kesterite Cu2ZnSnSe4 (space group I-4), at 1.5 GPa; HSE06 hybrid DFT; computed min. direct gap: 0.845 eV [experiment: Cu2ZnSnSe4 (I-4) at ambient pressure: band gap 1.0 eV (direct)]
TiAgCu4 (space group F-43m), [001], [110] shear strain component = +1.5%; TM; density of states within about 0.2 eV of the Fermi energy: 0.682 states/eV per atom
CdIrNiPb (space group F-43m); DFT (PBEsol) (remark: doubtful: the cell is unstable against strain in DFT); C11: 131.4 GPa; C12: 150.7 GPa; C44: 45.60 GPa
PdTeSe4 (space group P2/m); v2-sregTM; density of states within about 0.4 eV of the Fermi energy: 0.402 states/eV per atom
KB2NbO6 (space group R-3); DFT (PBEsol); ΔE_f: -2.53 eV atom⁻¹
RuIr (space group Pmma); r2SCAN meta-GGA; V/N: 13.8 Å³ per atom
MgZnCuInS4 (space group I-4); r²SCAN-L; effective mass of electrons: 0.20 m0
ScSb3Se2Te4 (space group R3m); BEEF-vdW; V/N: 32.0 Å³ per atom
Ca4OS3 (space group Pmn21); HSE06 hybrid DFT; computed VBM–CBM gap: 3.90 eV
ZrTe2 (space group Fd-3m); HSE06 hybrid DFT; min. optical phonon freq. at Γ (imag. as negative): 55.46 cm-1
ScTiNi4Al2 (space group P4/mmm); DFT-LDA; density of states within about 0.2 eV of the Fermi energy: 0.645 states/eV per atom
Sc2O2S (space group P-3m1); DFT (PBEsol); bulk modulus B: 149 GPa
MgCd2Se3 (space group Cmc21), +2% biaxial strain parallel to (001), zero out-of-plane strain; PET-OMAD-S (machine-learned potential); E_strain: 7.200 meV per atom; average in-plane normal stress (+ tensile, − compressive): 2.028 GPa
SrZn2O3 (space group Immm); r2SCAN meta-GGA (remark: without LO-TO splitting); highest Γ-point phonon frequency: 586 cm-1
SrCaRu2Ge2 (space group P4mm); PET-OMAD-S (machine-learned potential); C44: 26.89 GPa; isotropic Poisson ratio (VRH): 0.223; longitudinal sound velocity v_l (polycrystalline): 4.061 km s⁻¹; transverse sound velocity v_t of the polycrystalline aggregate: 2.425 km s⁻¹; Debye temperature from elastic constants: 288.3 K
ScPtPdIn (space group F-43m); r²SCAN+rVV10; density of states within about 0.2 eV of the Fermi energy: 0.445 states/eV per atom; mean Fermi velocity ⟨v_F⟩: 7.118 10⁵ m/s
BiPTe2S (space group P2/m); r²SCAN+D3(BJ) (remark: without LO-TO splitting); highest Γ-point phonon frequency: 276 cm-1
Pt6In2N (space group Fm-3m); HSE06 hybrid DFT (remark: doubtful: the cell is unstable against strain in DFT); C11: 232.2 GPa; C12: 194.4 GPa; C44: -1.66 GPa
RbKSc2S4 (space group P-6m2); PET-OMAD-S (machine-learned potential); V/N: 22.8 Å³ per atom
CuInBi (space group P63mc); DFT (PBEsol) (remark: without LO-TO splitting); highest Γ-point phonon frequency: 155 cm-1
Al3PAsSb (space group P3m1); optPBE-vdW; orientationally averaged effective hole mass (harmonic average): 0.247 m0
wurtzite CdSe (space group P63mc), +0.75% uniaxial strain along [11-20]; DFT-LDA; V/N: 27.6 Å³ per atom [experiment: unstrained CdSe (P63mc): volume 28.05 Å³/atom (diffraction)]
BaCaPt2O6 (space group Amm2); TASK (remark: doubtful); effective mass of electrons: 1.27 m0
Pb6SSe3Te2 (space group C2/m); HSE06 hybrid DFT; computed min. direct gap: 0.851 eV
MgAg2GeS4 (space group P-42m); DFT (PBEsol); ΔE_f: -0.52 eV atom⁻¹
RbCaSbBr6 (space group P312); MACE-MPA-0+D3(BJ) (machine-learned potential); G_H: 4.64 GPa; VRH-averaged elastic modulus E: 12.34 GPa; C11: 25.78 GPa; C12: 14.77 GPa; C13: 8.09 GPa; C33: 10.62 GPa
Be3As2 (space group P63/mmc); r²SCAN+D4; min. optical phonon freq. at Γ (imag. as negative): -251.8 cm-1; one-third of the trace of the high-frequency dielectric tensor: 9.870; isotropically averaged refractive index n(λ → ∞): 3.142; optical anisotropy Δn (n_e − n_o): 0.257
In2B2AsP3 (space group Pm); HSE06 hybrid DFT; computed VBM–CBM gap: 0.63 eV
Zn2Sn2BiP2As (space group C2); DFT (PBEsol); ΔE_f: -0.06 eV atom⁻¹
AlP (space group P42/mnm), uniaxial strain ∥ [001]: +3%; PET-OMAD-S (machine-learned potential); E_strain: 6.527 meV per atom; σ (uniaxial, tension positive): 3.299 GPa
Zr3VN4 (space group Pmm2), at the lattice parameters of Zr3TiN4; r2SCAN meta-GGA; λ_e-ph: 0.899; electronic mean free path ℓ at room temperature: 1.968 nm
AlZrZn2 (space group Amm2); DFT (PBEsol) (remark: without LO-TO splitting); highest Γ-point phonon frequency: 256 cm-1